Formula, Space group, System, Functional, Remark, Theoretical smallest valence-to-conduction band gap at the same k-point [eV], observed
ordered InAs0.25P0.75, P-43m, -, RPBE, -, 0.211, -
GaAsP2Se6, P21, -, HSE06@PBE, -, 1.162, -
hafnium zirconium tin oxide Hf2ZrSnO8, Pm, -, PBEsol, -, 3.041, -
TiO2-II, -, -, PBE, -, 2.621, "TiO2 (anatase, I41/amd): smallest direct gap = 3.5 eV"
Zn3S2Te, P3m1, (0001) in-plane biaxial strain of +2%, HSEsol, -, 1.339, -
ordered Mg0.5Cd0.5Te, P-4m2, -, PBE0@PBE, -, 2.974, -
1T-SnSSe, -, -, PBE0@PBE, -, 2.623, -
tantalum oxide Ta2O5, Pmmn, under 6 GPa, GLLB-SC, -, 5.005, "Ta2O5 (Amm2) at ambient pressure: band gap = 4.0 eV (powder, diffuse reflectance)"
barium scandium tantalum oxide Ba2ScTaO6, Pmm2, -, PBEsol, -, 1.259, "Ba2ScTaO6 (Fm-3m): band gap = 4.66 eV (powder, diffuse reflectance)"
ordered InP0.375As0.625, Pm, "Pm configuration, 46% heteroatomic pairs", r2SCAN, -, 0.392, -
Sn2SiGeSe8, -, sheet, PBE, -, 0.315, -
ordered In0.25Al0.75Sb, Amm2, -, HSE06@PBE, -, 1.354, -
ordered Sc0.25In0.75N, Pm-3m, -, PBE, doubtful: the gap is so narrow that the bands may be crossed or inverted, 0.565, -
strontium magnesium platinum oxide Sr3MgPtO6, R-3c, -1.6% uniaxial deformation along [1-100], HSE06@PBE, -, 4.592, -
WCrO6, Pm, -, HSEsol, -, 3.756, -
magnesium cadmium zinc oxide MgCdZnO3, Cm, (001) in-plane biaxial strain of +0.5%, r2SCAN, -, 1.247, -